Sr2PdO3 (space group Immm), +1% uniaxial strain along [001] by DFT-PBEsol (remark: doubtful: the gap is so narrow that the bands may be crossed or inverted) → calculated smallest direct gap 0.559 eV
digold trioxide (Au2O3) (space group Fdd2) by vdW-DF-cx → calculated smallest direct gap 1.251 eV
cinnabar-type mercury(II) selenide by DFT-HSE06 → calculated smallest direct gap 1.276 eV [experimental value: HgSe (F-43m): band gap 0.0 eV (zero-gap material)]
GeHfO4 (space group P-6m2) by DFT-r2SCAN → calculated smallest direct gap 5.077 eV
cubic perovskite strontium titanium oxide by HSEsol → calculated smallest direct gap 3.647 eV [experimental value: smallest direct gap 3.75 eV (cubic perovskite)]
YGaN2 (space group Cm) by DFT-r2SCAN → calculated smallest direct gap 2.295 eV
BiBaLi (space group P-62m) by PBE+D3 → calculated smallest direct gap 0.469 eV
SnSi2O6 (space group C222) by HSE06@PBE → calculated smallest direct gap 5.162 eV
Li3As (space group Fm-3m) by r2SCANh → calculated smallest direct gap 3.535 eV
cubic zirconium oxide sulfide, (001) biaxial strain, ε∥ = +2.25%, ε⊥ = 0 by HSE06@PBE → calculated smallest direct gap 4.468 eV
mercury(II) telluride (HgTe) (space group P3_221) by GW (G₀W₀@PBE) → calculated smallest direct gap 0.918 eV [experimental value: HgTe (zincblende, F-43m): band gap 0.0 eV (298 K, zero-gap, direct)]
K3Cl2Br (space group P-3m1) by GW (G₀W₀@PBE) → calculated smallest direct gap 7.201 eV
Cu2O (space group Pn-3m), +1.5% biaxial strain in the (001) plane, other dimensions held by BLYP → calculated smallest direct gap 0.424 eV [experimental value: unstrained Cu2O (Pn-3m): band gap 2.16 eV]
cubic rubidium triiodoplumbate by DFT-PBE → calculated smallest direct gap 1.469 eV
B3P2As (space group Imm2) by DFT-PBEsol → calculated smallest direct gap 1.688 eV
3C-SiC (space group F-43m), +1.5% uniaxial strain along [110] by GW (G₀W₀@PBEsol) → calculated smallest direct gap 5.443 eV [experimental value: unstrained SiC (3C, F-43m): smallest direct gap 6.0 eV (298 K)]
chalcopyrite MgSiSb2 by GLLB-SC → calculated smallest direct gap 1.631 eV
GaIn3O6 (space group R3), under biaxial strain of -1% in the (0001) plane by HSE06@PBE → calculated smallest direct gap 3.043 eV
BiCoZr (space group F-43m), under biaxial strain of +1.5% in the (110) plane by DFT-r2SCAN → calculated smallest direct gap 1.762 eV
Rb2KAsF6 (space group Fm-3m) by DFT-PBEsol → calculated smallest direct gap 4.492 eV
KNa2BN2 (space group I4/mmm) by DFT-r2SCAN → calculated smallest direct gap 2.862 eV
Y2InN3 (space group P-3m1), on the lattice of Sc2InN3 by GW (G₀W₀@PBE) → calculated smallest direct gap 2.429 eV
Be3B2O6 (space group P4_2/mnm), uniaxial [100] strain of -3% by HSE06@PBE → calculated smallest direct gap 9.986 eV
GaInO3 (space group R-3) by HSE06@PBE → calculated smallest direct gap 3.480 eV [experimental value: GaInO3 (β-Ga2O3 type, C2/m): band gap 3.3 eV (approximate)]
hexagonal-diamond germanium (space group P6_3/mmc) by DFT-HSE06 → calculated smallest direct gap 0.296 eV
Cd2Hg2SeSTe2 (space group Pmm2) by B3LYP → calculated smallest direct gap 0.952 eV
Y2ScInN4 (space group R3m) by HSE03 → calculated smallest direct gap 2.332 eV
PbCsCl2Br (space group P4/mmm), under biaxial strain of +2.4% in the (100) plane by PBE0 → calculated smallest direct gap 3.507 eV [experimental value: unstrained PbCsCl2Br (alloy, Pnma): band gap 2.88 eV]
GaInSe2 (space group P3m1), uniaxial [11-20] strain of -3% by HSE06@PBE → calculated smallest direct gap 1.186 eV
AlBiO3 (space group R3m) by DFT-HSE06 → calculated smallest direct gap 4.170 eV
InSc2N3 (space group C2/m), under biaxial strain of -1.6% in the (001) plane by DFT (LDA) → calculated smallest direct gap 0.857 eV
ZrSi2O6 (space group C2), using the GeSi2O6 cell parameters by DFT-PBE → calculated smallest direct gap 5.353 eV